Computed values

WC run on half-Heusler MnPtSn (F-43m, No. 216), biaxially strained by +2% in the (111) plane finished: density of states within about 0.2 eV of the Fermi energy = 0.621 states/eV per atom, mean Fermi velocity ⟨vF⟩ = 5.075 10⁵ m/s, degree of spin polarisation around EF = -20.73 %, maximum local spin moment = 3.572 μ_B, strain energy per atom = 6.572 meV atom⁻¹, mean in-plane stress (negative in compression) = 2.790 GPa; vs expt.: unstrained MnPtSn (cubic half-Heusler, F-43m): ordered moment 3.52 μB (for Mn, 2 K, powder neutron diffraction)
DFT (PBEsol) run on VTe2, 2D sheet (remark: doubtful) finished: density of states within about 0.2 eV of the Fermi energy = 0.709 states/eV per atom, maximum local spin moment = 0.535 μ_B
DFT (PBEsol) run on VN (P63/mmc, No. 194) finished: density of states within about 0.2 eV of the Fermi energy = 0.388 states/eV per atom, mean Fermi velocity ⟨vF⟩ = 2.789 10⁵ m/s, total energy with respect to the NaCl-type structure = -100.4 meV atom⁻¹
DFT (PBE) run on SrSn3 (Pm-3m) (remark: doubtful) finished: density of states within about 0.2 eV of the Fermi energy = 0.370 states/eV per atom, mean Fermi velocity ⟨vF⟩ = 4.778 10⁵ m/s
DFT (PBEsol) run on SrZrTe6, 2D sheet, -0.75% equibiaxial in-plane strain finished: density of states within about 0.2 eV of the Fermi energy = 0.365 states/eV per atom, strain energy per atom = 1.690 meV atom⁻¹, average in-plane stress σ2D (+ tensile, − compressive) = -1.590 N/m
DFT (PBE) run on NbWCo6 (P-6m2, No. 187), biaxially strained by -1.2% in the (0001) plane finished: density of states within about 0.2 eV of the Fermi energy = 0.941 states/eV per atom
DFT (r2SCAN) run on EuSn3 (Pm-3m) (remark: not the ground state; doubtful) finished: density of states within about 0.2 eV of the Fermi energy = 0.450 states/eV per atom, mean Fermi velocity ⟨vF⟩ = 4.302 10⁵ m/s
DFT (PBEsol) run on Ge2SbGaTe5 (P3m1) finished: density of states within about 0.2 eV of the Fermi energy = 0.297 states/eV per atom
DFT (PBEsol) run on L10 PdNi finished: density of states within about 0.2 eV of the Fermi energy = 1.640 states/eV per atom, mean Fermi velocity ⟨vF⟩ = 2.867 10⁵ m/s, degree of spin polarisation around EF = -73.63 %, GH = 81.27 GPa, polycrystalline Young's modulus (Hill) = 215.8 GPa, C11 = 318.8 GPa
DFT (PBE) run on Li2AuGe (F-43m, No. 216), uniaxial strain ε = -0.8% along [001] finished: density of states within about 0.2 eV of the Fermi energy = 0.264 states/eV per atom, mean Fermi velocity ⟨vF⟩ = 9.562 10⁵ m/s, strain energy per atom = 0.076 meV atom⁻¹, longitudinal stress in uniaxial tension (+) or compression (−) = -0.219 GPa
DFT (PBE) run on Ta5C2N3 (R-3m, No. 166) (remark: doubtful) finished: density of states within about 0.2 eV of the Fermi energy = 0.358 states/eV per atom
WC run on Sn (Pm-3m, No. 221), pressure: 4 GPa finished: density of states within about 0.2 eV of the Fermi energy = 0.519 states/eV per atom, mean Fermi velocity ⟨vF⟩ = 13.73 10⁵ m/s
PBE+D3(BJ) run on InSe (F-43m) finished: density of states within about 0.2 eV of the Fermi energy = 0.593 states/eV per atom, mean Fermi velocity ⟨vF⟩ = 4.791 10⁵ m/s, relative energy E_rel (reference: P-6m2 structure) = 258.5 meV atom⁻¹
DFT (LDA) run on TiMoS4 (P-6m2), +3% biaxial strain in the (0001) plane (remark: doubtful) finished: density of states within about 0.2 eV of the Fermi energy = 0.296 states/eV per atom
DFT (PBE) run on Pd3HgCd3Sn (Pm, No. 6), biaxially strained by -1% in the (100) plane finished: density of states within about 0.2 eV of the Fermi energy = 0.333 states/eV per atom, mean in-plane stress (negative in compression) = -1.445 GPa
LAK run on TiW3N2 (Imm2, No. 44) finished: density of states within about 0.2 eV of the Fermi energy = 0.326 states/eV per atom